Computed values

Crystal & Space group & System & lab value & Theory & Remark & Result \\
\hline
SrCa₃SiGe & Pmc2₁, no. 26 & - & - & MACE-MPA-0+D3(BJ) (machine-learned potential) & - & energy relative to the Pm order 0.551 meV/atom \\
Cu2AsCl & P3m1 & at 4.5 GPa & - & GGA-PBEsol & - & calculated band gap 0.00 eV \\
Hg₃ZnS₄ & Amm2, no. 38 & Ima2-type ordering & - & HSE06 hybrid DFT & - & volume 24.4 Å³ per atom \\
RbOsOBr₄ & C2/m, no. 12 & - & - & rev-vdW-DF2 & - & energy of formation -1.02 eV per atom \\
hexagonal Pd2Ge & P-62m & - & - & GGA-PBEsol & - & volume 14.7 Å³ per atom \\
ramsdellite TiO₂ & Pnma, no. 62 & - & volume 11.43 Å³/atom (diffraction) & GGA-PBEsol & - & volume 11.3 Å³ per atom \\
CuGePS & R3m & - & - & HSE06 hybrid DFT & - & volume 18.9 Å³ per atom \\
Mg₃BN₃ & P4/mmm, no. 123 & +1.5% (100) biaxial strain, out-of-plane dimension fixed & - & HSE06 hybrid DFT & - & calculated band gap 1.32 eV \\
Ir₄HgAl₃ & P4/mmm, no. 123 & at the lattice parameters of Ir₄HgGa₃ & - & DFT-LDA & - & density of states within about 0.2 eV of the Fermi level 0.392 states/eV per atom \\
AgGaO₂ & P3m1, no. 156 & - & - & HSE06 hybrid DFT & doubtful: it includes the strain energy of another functional's geometry & energy of formation -1.22 eV per atom \\
TiMoCo₃Ga₃ & P4̄m2, no. 115 & - & - & r2SCAN meta-GGA & - & energy of formation -0.10 eV per atom \\
Na₂TlNbO₄ & I4̄2m, no. 121 & -1% isotropic strain within the (110) plane & - & MACE-MPA-0+D3(BJ) (machine-learned potential) & - & volume 16.7 Å³ per atom \\
LaPdGa2 & Cmcm & - & - & PET-MAD-S 1.6 (machine-learned potential) & - & shear modulus (Hill average) 19.42 GPa; Young's modulus (Hill average) 53.38 GPa; Poisson's ratio (Hill average) 0.374; longitudinal speed of sound in a polycrystal 3.597 km/s; transverse speed of sound in a polycrystal 1.612 km/s; elastic Debye temperature 195.1 K \\
AsNS₂Cl₆ & Immm, no. 71 & - & - & DFT-LDA & - & calculated smallest direct gap 0.823 eV \\
C₁₆H₃₀Si₂ & P1̄, no. 2 & under 0.5 GPa pressure & - & DFT-LDA & - & hole mass (harmonic mean over directions) 3.042 m_e \\
SnCl2F & I4/mmm & at 4 GPa & - & PBEsol+D3(BJ) & - & volume 26.7 Å³ per atom \\
Na3TaSe4 & I-42m & on the lattice of Na3TaS4 & - & GGA-PBEsol & - & hole mass (harmonic mean over directions) 1.829 m_e \\
In₂AsPS₆ & Pmmn, no. 59 & - & - & r2SCAN meta-GGA & doubtful & hole mass (harmonic mean over directions) 0.792 m_e \\
V₆Cu₃Ag & Amm2, no. 38 & +2% isotropic strain within the (100) plane & - & r2SCAN meta-GGA & - & density of states within about 0.2 eV of the Fermi level 0.808 states/eV per atom; energy relative to the unstrained cell 9.168 meV/atom; mean in-plane stress, positive in tension 5.421 GPa \\
BaZnIn & C2/m, no. 12 & - & - & r2SCAN meta-GGA & - & volume 29.5 Å³ per atom \\
Ti2Cl3Br3 & Amm2 & -1.5% biaxial strain in the (010) plane & - & r²SCAN+D3(BJ) & - & calculated band gap 0.39 eV \\
Zr₃O & R3̄c, no. 167 & - & volume 17.83 Å³/atom (diffraction) & GGA-PBEsol & - & volume 17.4 Å³ per atom \\
Li₂CdSi & F4̄3m, no. 216 & - & - & mTASK & - & hole mass (harmonic mean over directions) 0.129 m_e \\
MnH₁₂TeO₉ & R3, no. 146 & under 3 GPa pressure & - & HSE06+BSE & - & binding energy of the lowest direct exciton 1.156 eV; refractive index at 589 nm with excitons 1.659 \\
MgMn₂Hg₂Te₅ & Imm2, no. 44 & - & - & GGA-PBEsol & - & volume 32.5 Å³ per atom \\
β-tungsten oxide (W₁₀O₂₉) & - & shear strain of +3.6% between the [001] and [010] directions & - & GGA-PBEsol & - & density of states within about 0.4 eV of the Fermi level 0.117 states/eV per atom; shear stress 2.192 GPa \\
Be3HgSe4 & P-43m & - & - & SevenNet-0 (machine-learned potential) & - & energy of formation -0.58 eV per atom \\
BeNa₂F₄ & I4̄2m, no. 121 & - & - & TASK & - & calculated band gap 11.15 eV \\
Ti₂Cu₃ & P4/nmm, no. 129 & shear strain of +2.25% between the [100] and [001] directions & - & HSE06 hybrid DFT & - & density of states within about 0.2 eV of the Fermi level 0.289 states/eV per atom; spin polarisation near the Fermi level -1.02 %; largest spin moment on one atom 0.473 μB; energy relative to the unstrained cell 1.852 meV/atom; shear stress 1.869 GPa \\
SrCaTeO₅ & P1, no. 1 & - & - & RPA@r²SCAN & - & energy of formation -2.29 eV per atom \\
NiWSe₄ & P2/c, no. 13 & - & - & SevenNet-l3i5 (machine-learned potential) & - & volume 19.2 Å³ per atom \\
Sc5Sb4S & Immm & -2.4% uniaxial strain along [010] & - & GGA-PBEsol & - & volume 22.6 Å³ per atom \\